DFT results

CuSnO2 (space group C2/m), -1.5% biaxial strain in the (010) plane
functional: rVV10
net moment: 0.00 μB/atom

Zr3S2Se2Te2 (space group P3m1)
functional: rev-vdW-DF2
volume: 26.1 Å³/atom

Ru₁₂Al₂In (space group I4/m, #87)
functional: BLYP
remark: doubtful: the average over energy may be far from the value at the Fermi level itself, and can even change the other way
density of states within about 0.4 eV of the Fermi level: 1.174 states/eV per atom

CrAg₂ (space group Cmcm, #63)
functional: SevenNet-0 (machine-learned potential)
remark: not the ground state
lowest optical phonon at the zone centre (negative if imaginary): 83.26 cm⁻¹

Hf₃SSe₂Te₃ (space group P3m1, #156)
functional: DFT-HSE06
computed band gap: 0.00 eV

ZrSnS4 (space group P-4m2)
functional: DFT-r2SCAN
volume: 23.8 Å³/atom

RbCo2Se2 (space group I4/mmm), on the lattice of CsCo2Se2
functional: DFT-r2SCAN
density of states within about 0.2 eV of the Fermi level: 0.520 states/eV per atom
spin polarisation near the Fermi level: -76.25 %
largest spin moment on one atom: 2.251 μB
expt.: unstrained RbCo2Se2 (I4/mmm): ordered moment 0.59 μB (single crystal, for Co, SQUID-VSM magnetisation)

ScHf₄Fe₅ (space group P4/mmm, #123)
functional: PBEsol+DMFT
largest lasting moment of a d shell in the paramagnet: 0.133 μB
largest instantaneous moment of a d shell: 1.629 μB
mass enhancement of the quasiparticles: 1.261

2H-tungsten(IV) selenide
functional: r2SCAN+rVV10
computed smallest direct gap: 1.598 eV
expt.: smallest direct gap 1.62 eV (300 K, piezoreflectance)

CoRu₂Sb (space group Fm-3m, #225)
functional: DFT-HSE06
remark: without LO-TO splitting
top optical phonon: 228 cm-1

Pb₂CdSnTe₄ (space group Cccm, #66), -0.8% uniaxial strain along [100]
functional: DFT-r2SCAN
longest distance from Sn to its first shell of neighbours: 3.184 Å
mean transverse strain: 0.242 %

BiInOS₂ (space group P4/nmm, #129)
functional: r2SCAN+rVV10
energy of formation: -1.00 eV/atom

Ti₃Co₂PtSi₃ (space group Cm, #8), +2% uniaxial strain along [001]
functional: DFT-r2SCAN
lattice constant a: 13.06 Å
lattice constant b: 3.830 Å
lattice constant c: 5.468 Å
density: 6.700 g/cm³
mean distance to the nearest neighbour: 2.359 Å
shortest distance from Pt to its first shell of neighbours: 2.451 Å

Co₃Ga (space group Fm-3m, #225)
functional: OFR2
energy of formation: -0.11 eV/atom

Cu3AsS4 (space group P-43m), +2% biaxial strain in the (111) plane
functional: DFT-r2SCAN
lattice constant a: 5.303 Å
density: 4.390 g/cm³
mean distance to the nearest neighbour: 2.277 Å
shortest distance from S to its first shell of neighbours: 2.275 Å
longest distance from S to its first shell of neighbours: 2.332 Å
strain normal to the (111) plane: -1.521 %
expt.: unstrained Cu3AsS4 (enargite, Pmn21): density 4.4 g/cm³ (specific gravity)

Rh₂RuAl₄ (space group R3m, #160), -1% biaxial strain in the (0001) plane
functional: DFT-r2SCAN
computed band gap: 0.00 eV